We ran HISS on hexagonal NbMnGa [P6₃/mmc, No. 194] and found that its magnetic moment is 0.9 μB per atom.
When hexagonal MnFeGe [P6₃/mmc, No. 194] (P = 3 GPa) is calculated with OFR2, the magnetic moment is 0.9 μB per atom.
We ran DFT-r2SCAN on monoclinic WTi₂VO₈ [P2/m, No. 10] and found that its magnetic moment is 0.2 μB per atom.
We ran DFT-PBEsol on orthorhombic FeCo₄Ni₃ [Pmm2, No. 25] and found that its magnetic moment is 1.4 μB per atom.
We ran DFT-r2SCAN on Sr2FeMoO6 [I4/mmm] and found that its magnetic moment is 0.4 μB per atom. As measured, Sr2FeMoO6 (I4/mmm) has a saturation moment per atom of 0.3 μB (double perovskite, polycrystal, reduced by Fe/Mo antisite disorder).
When L12 VPt₃ is calculated with r²SCAN+rVV10 (remark: doubtful), the magnetic moment is 0.3 μB per atom. As measured, it has a saturation moment per atom of 0.025 μB (4.2 K, high-field magnetization to 150 kOe).
When tetragonal CsFeSb [P4/nmm, No. 129] (P = 8 GPa) is calculated with mBEEF, the magnetic moment is 0.0 μB per atom.
We ran rev-vdW-DF2 on tetragonal Ca₃Fe₂O₅Br₂ [I4/mmm, No. 139] ((001) in-plane biaxial strain of -4.5%, no out-of-plane cell relaxation) and found that its magnetic moment is 0.4 μB per atom.
When Sn2VSe5Te [P3m1] is calculated with DFT (LDA), the magnetic moment is 0.1 μB per atom.
We ran BEEF-vdW on tetragonal MnFe₁₁Co₄Pd₂Ni₂ [I4mm, No. 107] and found that its magnetic moment is 2.0 μB per atom.
When trigonal Cd₂EuSb₂ [P3̄m1, No. 164] is calculated with DFT-HSE06, the magnetic moment is 1.4 μB per atom. In experiments on Cd2EuSb2 (P-3m1), the saturation moment per atom is 1.4 μB (trigonal, single crystal, in a saturating field, 2 K, isothermal magnetisation).
We ran optB86b-vdW on tetragonal CoNi₅ [P4/mmm, No. 123] ((001) in-plane biaxial strain of +1.5%, no out-of-plane cell relaxation) and found that its magnetic moment is 0.8 μB per atom.